Task: estimate the HLE17 result for Bi2O2Se (I4/mmm) (-1.6% uniaxial strain along [100]).
Answer: effective mass of electrons 0.21 m_0
Experimentally, unstrained Bi2O2Se (tetragonal anti-ThCr2Si2 type, I4/mmm) has an electron mass of 0.17 m_e (single crystal, in the basal plane, Shubnikov-de Haas).

Task: estimate the DFT-LDA result for C2H9N11O8 (C2/c) (at 2 GPa).
Answer: effective mass of electrons 4.95 m_0